Computed values

Task: estimate the LDA result for Pd3Fe in C2/m.
Answer: net spin moment 1.01 μ_B/atom
Experiment gives Pd3Fe (Cu3Au type, Pm-3m) a saturation moment per atom of 1.06 μB (300 K).

Q: What does PBE give for ZrWMo2Si4 (zirconium tungsten molybdenum silicide) in Pmm2?
A: The mean density of states in a window of roughly ±0.2 eV centred on EF is 0.473 states/eV per atom.

Task: estimate the PBEsol result for Cu2Se in Pn-3m (at 4.5 GPa).
Answer: volume 21.3 A^3/atom
In experiments on Cu2Se (F-43m) at ambient pressure, the volume is 16.60 Å³/atom (diffraction).

Task: estimate the PBEsol result for BaSrTi2O6 (barium strontium titanium oxide) in Fm-3m (+1.5% biaxial strain parallel to (001)) (remark: doubtful).
Answer: orientationally averaged effective hole mass (harmonic average) 1.145 m₀

Q: What does PBE give for 2H-ZnS?
A: The cell length a is 3.846 Å, the cell length c is 6.308 Å, the ρ is 4.004 g/cc, the average nearest-neighbor distance is 2.357 Å, the minimum first-shell distance around S is 2.357 Å and the longest S–neighbour distance in the first coordination sphere is 2.362 Å.
Measurements on it find a = 3.82, c = 6.26 Å (wurtzite, 300 K) and a density of 4.09 g/cm³ (wurtzite 2H, X-ray density).

Q: What does BLYP give for NiAl7 in P-6m2 (+0.75% biaxial strain in the (0001) plane)?
A: The mean density of states in a window of roughly ±0.2 eV centred on EF is 0.416 states/eV per atom, the strain-induced change in total energy is 0.435 meV per atom and the half-trace of the in-plane stress tensor (compression negative) is 0.691 GPa.

Q: What does LDA give for GaAlBN3 in Cm (at 16 GPa)?
A: The orientationally averaged effective hole mass (harmonic average) is 0.847 m₀.

Q: What does LDA give for an atomically thin sheet of Zr2SnPtSe8 (zirconium tin platinum selenide) (uniaxial strain of +0.8% parallel to the shortest primitive vector)?
A: The cell length a is 7.408 Å, the unit-cell edge length b is 12.75 Å, the average nearest-neighbor distance is 2.561 Å, the z_max − z_min of the atomic positions is 3.214 Å, the minimum first-shell distance around Pt is 2.502 Å and the longest Pt–neighbour distance in the first coordination sphere is 2.543 Å.

Q: What does LDA give for gamma-TiAl (+2.4% biaxial strain in (100), no Poisson relaxation)?
A: The mean density of states in a window of roughly ±0.2 eV centred on EF is 0.899 states/eV per atom, the mean magnitude of the group velocity on the Fermi surface is 3.745 10⁵ m/s, the strain-induced change in total energy is 15.83 meV per atom and the half-trace of the in-plane stress tensor (compression negative) is 6.416 GPa.

Task: estimate the LDA result for Hf3V2N5 (hafnium vanadium nitride) in Immm (with the lattice vectors of Hf3Zr2N5) (remark: doubtful).
Answer: net spin moment 0.10 μ_B/atom

Q: What does AM05 give for InGaAlSb3 (indium gallium aluminum antimonide) in P3m1 (remark: doubtful)?
A: The G_VRH is 25.35 GPa, the Young's modulus E in the Hill approximation is 64.46 GPa, the elastic tensor component C11 is 83.22 GPa, the elastic tensor component C12 is 33.12 GPa, the elastic tensor component C13 is 24.21 GPa and the elastic tensor component C33 is 93.27 GPa.

Task: estimate the WC result for IrNiGeSi in Pmn21 (remark: doubtful: it includes the strain energy of another functional's geometry).
Answer: ΔEf -0.50 eV per atom

Task: estimate the PBE result for C54 TiSi2.
Answer: longest Ti–neighbour distance in the first coordination sphere 2.785 Å

Task: estimate the r2SCAN+rVV10 result for Bi3Sb3Se4Te5 in Cm (remark: doubtful: it includes the strain energy of another functional's geometry).
Answer: ΔEf -0.24 eV per atom

Task: estimate the PBE+U result for Sr3LaFeO6 in R-3c.
Answer: cell length a 9.925 Å and cell length c 11.88 Å

Q: What does PBE give for LaNiO3 in Pm-3m (at 2 GPa)?
A: The volume is 11.1 A^3/atom.
Experiment gives LaNiO3 (R-3c) at ambient pressure a volume of 11.30 Å³/atom (diffraction).